- Al$_3$B$_3$N$_3$SbP$_2$ (P31m), +1.5% biaxial strain in the (0001) plane, other dimensions held: DFT (r2SCAN) median energy of the optical transitions 5.773 eV, energy relative to the unstrained cell 6.938 meV/atom, mean in-plane stress, positive in tension 5.973 GPa
- C$_3$H$_{12}$GaN (R3m): HSE06+D3 lattice constant a 9.110 Å, lattice constant c 6.630 Å, density 1.379 g/cm³, mean distance to the nearest neighbour 1.225 Å, shortest distance from H to its first shell of neighbours 1.090 Å, longest distance from H to its first shell of neighbours 1.566 Å [expt.: a = 9.297, c = 6.665 Å (150 K, diffraction)]